Calculated properties

Formula & Symmetry & Theory & Volume per atom [Å^3/atom] & experiment \\
\hline
MnN & P4/mmm & r2SCAN meta-GGA & 9.4 & - \\
Ti$_7$V$_2$B$_6$C$_5$ & Cmmm & r2SCAN meta-GGA & 9.5 & - \\
CdGa$_2$Se$_4$ & R3 & r2SCAN+rVV10 & 27.1 & CdGa2Se4 (I-4): volume = 25.28 Å³/atom (diffraction) \\
Bi$_2$S$_3$ & P6$_3$mc & r2SCAN+rVV10 & 26.3 & Bi2S3 (Pnma): volume = 25.11 Å³/atom (diffraction) \\
TaPt$_4$ & I4/m & r2SCAN meta-GGA & 15.6 & - \\
HgAl$_4$ & P2$_1$/m & r2SCAN meta-GGA & 18.0 & - \\
KLaFe$_2$Co$_2$As$_4$ & P-4m2 & r2SCAN meta-GGA & 19.8 & - \\
Rh$_2$Ti$_3$Se$_7$S & Cm & r2SCAN meta-GGA & 20.5 & - \\
GdLuGaAlO6 & P-1 & HSE06 hybrid DFT & 10.6 & - \\
CuGe$_2$ & Cmcm & r2SCAN meta-GGA & 19.0 & - \\
TiV2MoO10 & P21 & r2SCAN+rVV10 & 14.9 & - \\
Rb$_2$KGaO(O$_2$)$_2$ & P-1 & r2SCAN meta-GGA & 17.5 & - \\
NiAu$_{11}$Tl$_5$GeAs$_4$P$_8$ & Pm & DFT-LDA & 20.4 & - \\
Y6NbO12 & R-3 & r2SCAN meta-GGA & 13.5 & - \\
WCo$_2$Ru & Cmcm & r2SCAN meta-GGA & 12.4 & - \\
Zr$_5$N$_6$ & R-3m & r2SCAN meta-GGA & 12.0 & - \\
Cu$_2$CdGe$_3$S$_8$ & P1 & r2SCAN meta-GGA & 21.1 & - \\
Pt$_5$Ag$_3$ & R-3m & BEEF-vdW & 16.7 & - \\
Ti$_2$Mo$_6$Al & P-3m1 & r2SCAN meta-GGA & 15.7 & - \\
CoNi3Si4 & R3 & r2SCAN meta-GGA & 10.9 & - \\
BaAg$_{16}$In$_{16}$Se$_{16}$S$_{15}$ & P2 & HSEsol & 25.8 & - \\
Nb$_2$S$_3$ & P6$_3$/mmc & r2SCAN meta-GGA & 18.5 & - \\
Cu$_8$HgCd$_{15}$In$_7$BS$_{32}$ & P1 & r2SCANh & 22.8 & - \\
rock-salt MgS & Fm-3m & r2SCAN meta-GGA & 17.5 & volume = 17.61 Å³/atom (diffraction) \\